Computed values

We ran r²SCAN+rVV10 on triclinic Al₇Si₁₆AsO₄₈ (space group P1) and found that its shear modulus is 40 GPa and its Young's modulus is 97 GPa. When orthorhombic Sr₂CuO₃ (space group Immm) is calculated with r²SCAN+rVV10, the elongation of the equilibrium shape is 1.05, the flatness of the equilibrium shape is 1.18, the share of the equilibrium shape on its main form of face is 37 %, the mean surface energy of the equilibrium shape is 1.027 J/m², the formation energy of a 5 nm particle is -2.250 eV per atom and the sphericity of the equilibrium shape is 0.87. As measured, UN2 (Fm-3m) has a volume of 12.40 Å³/atom (diffraction). We ran r²SCAN+rVV10 on UN2 (space group Fm-3m) and found that its volume is 12.1 Å³ per atom. When tetragonal AuBi₂ (space group I4/mmm) is calculated with r²SCAN+rVV10, the energy of formation is 0.17 eV per atom.